DFT results

[HSE06 hybrid DFT] IrBiSe (#14), (100) facet, 12.7 Å thick layer: computed lowest direct bandgap = 0.624 eV
[DFT (PBEsol)] HgZn4Te5 (#160), (11-20) facet, 8.7 Å thick layer: computed lowest direct bandgap = 1.419 eV
[HSE06+D3] PtSSe (C2/m): computed lowest direct bandgap = 1.241 eV
[MS-PBEl] CaPdSeO6 (#149), (11-20) facet, 10.0 Å thick layer: computed lowest direct bandgap = 0.833 eV
[HSE06 hybrid DFT] β-TaNO (P21/c), (110) surface, 10.5 Å film: computed lowest direct bandgap = 2.918 eV [lab value: bulk TaNO (P21/c): smallest direct gap = 2.67 eV (powder, optical)]
[HISS] aragonite (calcium carbonate), (001) facet, 11.9 Å thick layer: computed lowest direct bandgap = 6.361 eV
[HSE06 hybrid DFT] GaBiO4 (Cmmm), (100) surface, 9.9 Å film: computed lowest direct bandgap = 0.348 eV
[HSE06+D3] Cd2SnBr6 (#12), two-dimensional structure, layer number N = 1: computed lowest direct bandgap = 3.790 eV
[HSE06 hybrid DFT] Na2ZnSiSe4 (#82), (100) facet, 10.0 Å thick layer: computed lowest direct bandgap = 3.251 eV
[DFT (PBEsol)] Na2AgAsS4 (#82), (100) facet, 10.5 Å thick layer: computed lowest direct bandgap = 1.331 eV
[HSE06+D3(BJ)] GeBiTe3 (#162): computed lowest direct bandgap = 0.825 eV, hole eff. mass (directional harmonic avg.) = 0.446 m_e
[HSE06 hybrid DFT] germanium dioxide (#33): computed lowest direct bandgap = 5.778 eV [lab value: GeO2 (rutile, P42/mnm): band gap = 4.68 eV (10 K, optical absorption)]
[PBEsol+U] CuAsO4 (#109): computed lowest direct bandgap = 0.364 eV
[HSE06+D3] YFBr2 (#71): computed lowest direct bandgap = 5.090 eV
[r2SCAN meta-GGA] In4GaP2As3 (#5), (100) facet, 14.0 Å thick layer: computed lowest direct bandgap = 1.249 eV
[HSE06 hybrid DFT] PbBrI (Pnma), (001) surface, 10.6 Å film: computed lowest direct bandgap = 3.220 eV
[N12] cadmium selenide (#136), (001) facet, 4.3 Å thick layer: computed lowest direct bandgap = 2.418 eV [lab value: bulk CdSe (α, P63mc): band gap = 1.74 eV (298 K)]
[PBEsol+D3(BJ)] La2GeI2 (R-3m), sheet, 2 layers: computed lowest direct bandgap = 0.165 eV
[HSEsol] potassium nitrite (#14), (010) facet, 14.3 Å thick layer: computed lowest direct bandgap = 4.277 eV
[HSE06 hybrid DFT] K2HgGeSe4 (#121), (100) facet, 7.9 Å thick layer: computed lowest direct bandgap = 3.062 eV
[DFT-LDA] SbSeCl (C2/m), sheet, 1 layer: computed lowest direct bandgap = 1.263 eV
[optB88-vdW] Tl2HfSe3 (#11), two-dimensional structure, 2 ML: computed lowest direct bandgap = 0.739 eV
[HSE06 hybrid DFT] cobalt(III) chloride (#12), two-dimensional structure, 3 ML: computed lowest direct bandgap = 3.420 eV
[r²SCAN-L] SnGeSiO6 (#149), (11-20) facet, 7.2 Å thick layer (remark: doubtful: the cells may differ in a second way, such as a distortion that only some of them made, so their differences needn't come from the stated change): computed lowest direct bandgap = 2.201 eV